Within r2SCAN+rVV10, Sn$_{2}$CaS$_{4}$ (space group Pnma, No. 62) is found to have a bulk-to-shear modulus ratio of 2.69, a compressional wave velocity of 4.24 km s⁻¹, a transverse wave speed c$_{T}$ of 2.11 km s⁻¹, an average sound speed v$_{avg}$ of 2.37 km s⁻¹, a θ$_{D}$ of 235 K and a minimum lattice contribution to the thermal conductivity of 0.52 W/m-K.
Within r²SCAN, CaCuScSe3 (space group P21/m) is found to have a band-gap shift per unit pressure of -17.6 meV/GPa, a computed bandgap volume deformation potential α$_{V}$ of 1.00 eV, a computed direct band gap deformation potential ∂E$_{g}$,dir/∂ln V of 0.40 eV and a bulk modulus (K) of 56.9 GPa.
Fe$_{2}$P$_{3}$Se (space group Pm, No. 6) was studied in r²SCAN, where its average volume per atom equals 13.7 Å3/atom.
Cs2PuBr2Cl4 (space group I4/mmm) was studied in r2SCAN+U, where its Cs 5p electron count per atom (filled states) equals 6.0, its cesium 5p band centre (filled states only, valence band top at zero) equals -6.50 eV, its Pu 6d electron count per atom (filled states) equals 2.3, its Pu 5f electron count per atom (filled states) equals 4.9, its plutonium 5f band centre (filled states only, valence band top at zero) equals -1.61 eV and its Br 4p electron count per atom (filled states) equals 5.4.
WCaBa$_{2}$N$_{4}$ (space group Pbca, No. 61) was studied in r²SCAN, where its average volume per atom equals 19.4 Å3/atom. In the lab, WCaBa2N4 (Fddd) shows a volume of 18.27 Å³/atom (293 K, diffraction).
Within r²SCAN, NpScLi$_{2}$O$_{6}$ (space group R3, No. 146) is found to have a mean atoms-in-molecules (AIM) charge on Li of 0.91 e, a mean atoms-in-molecules (AIM) charge on Sc of 2.14 e, a mean atoms-in-molecules (AIM) charge on Np of 2.95 e and a mean atoms-in-molecules (AIM) charge on O of -1.15 e.
Within r²SCAN, PdNi$_{9}$Mn$_{2}$ (space group P4/mmm, No. 123) (remark: metallic, and in good metals electrons carry most of the heat) is found to have a bulk-to-shear modulus ratio of 2.06, a compressional wave velocity of 5.94 km s⁻¹, a transverse wave speed c$_{T}$ of 3.23 km s⁻¹, an average sound speed v$_{avg}$ of 3.60 km s⁻¹, a θ$_{D}$ of 476 K and a minimum lattice contribution to the thermal conductivity of 1.4 W/m-K.
Within r2SCAN+rVV10, BiKCl$_{6}$ (space group P1, No. 1) is found to have a computed E$_{g}$ of 2.34 eV.